[PBE0@PBE] Al3Se2S, atomically thin sheet: calculated band gap = 3.38 eV
[PBE] Si2GeSn (space group R3m), (10-10) in-plane biaxial strain of -1.5%: density of states within about 0.2 eV of the Fermi level = 0.061 states/eV per atom, energy relative to the unstrained cell = 5.074 meV/atom, mean in-plane stress, positive in tension = -2.140 GPa
[PBE+D3(BJ)] hafnium zirconium iodide HfZrI8 (space group P2): mean distance from the I site to its first shell of neighbours = 2.866 Å
[PBE] CdMgCl4, sheet: ionization energy = 7.96 eV
[Stillinger-Weber (force field)] Zn3HgSeTe3 (space group R3m): bulk modulus = 53 GPa
[r²SCAN0] Mg3Al2N4 (space group C2/c): calculated smallest direct gap = 5.267 eV
[PET-OMat-S+D3(BJ) (machine-learned potential)] In5P4As (space group Imm2): lowest optical phonon at the zone centre (negative if imaginary) = 47.39 cm⁻¹
[rev-vdW-DF2] zirconium tungsten oxide ZrWO5 (space group Pm): calculated smallest direct gap = 1.077 eV
[PBE] CoNi3Ge4 (space group R3): density of states within about 0.2 eV of the Fermi level = 0.586 states/eV per atom
[GLLB-SC] CO2 (space group P42/mnm), at 4.5 GPa: calculated band gap = 2.40 eV
[PBE] HfSn2GeO8 (space group Cm) (remark: doubtful): hole mass (harmonic mean over directions) = 5.861 m_e
[HSE06@PBE] GaBP2 (space group P3m1): calculated smallest direct gap = 1.851 eV
[PW91] ScInN2 (space group P4/mmm): mean electron effective mass = 0.12 m_e
[PBE] lutetium scandium silicide Lu2Sc2Si3 (space group P-6m2) (remark: doubtful: the cell isn't fully relaxed): volume = 25.1 Å³/atom
[PBE] Ti4ZnPbC2 (space group P-6m2), -3% uniaxial strain along [11-20], other dimensions held (remark: doubtful: the average over energy may be far from the value at the Fermi level itself, and can even change the other way): density of states within about 0.2 eV of the Fermi level = 0.469 states/eV per atom
[r2SCAN] rock-salt GeC (space group Fm-3m): density of states within about 0.2 eV of the Fermi level = 0.394 states/eV per atom, mean Fermi velocity = 7.134 10⁵ m/s, shear modulus (Hill average) = 126.9 GPa, Young's modulus (Hill average) = 310.1 GPa, elastic constant C11 = 304.6 GPa, elastic constant C12 = 126.6 GPa
[r²SCAN+rVV10] Sn5Cd3O8 (space group Cm) (remark: doubtful: it includes the strain energy of another functional's geometry): formation energy = -1.22 eV/atom
[PBE0@PBE] SnGeF8 (space group C2/m), [010] axis strained uniaxially by +2%: calculated smallest direct gap = 6.675 eV
[GFN1-xTB (tight binding)] h-boron nitride (space group P63/mmc), (0001) in-plane biaxial strain of -0.75%: calculated band gap = 3.42 eV; vs lab value: unstrained BN (hexagonal, P63/mmc): band gap 6.4 eV (approximate)
[MACE-MPA-0 (machine-learned potential)] rubidium platinum hydride Rb2PtH6 (space group Fm-3m): longitudinal speed of sound in a polycrystal = 2.896 km/s, transverse speed of sound in a polycrystal = 1.341 km/s, elastic Debye temperature = 175.0 K
[PBE] Au2ClBr (space group Amm2): density of states within about 0.2 eV of the Fermi level = 0.195 states/eV per atom, mean Fermi velocity = 3.595 10⁵ m/s
[SevenNet-l3i5+D3(BJ) (machine-learned potential)] MgI2 (magnesium iodide) (space group R-3m), (0001) in-plane biaxial strain of -0.8%: volume = 33.5 Å³/atom; vs lab value: unstrained MgI2 (P-3m1): volume 34.18 Å³/atom (150 K, diffraction)
[SevenNet-l3i5 (machine-learned potential)] Nb-Mo compound NbMo3 (space group Cmmm): volume = 16.4 Å³/atom
[GFN1-xTB (tight binding)] gallium aluminum arsenide GaAlAs2 (space group P3m1): shear modulus (Hill average) = 29.42 GPa, Young's modulus (Hill average) = 76.10 GPa, elastic constant C11 = 104.6 GPa, elastic constant C12 = 46.41 GPa, elastic constant C13 = 31.65 GPa, elastic constant C33 = 124.2 GPa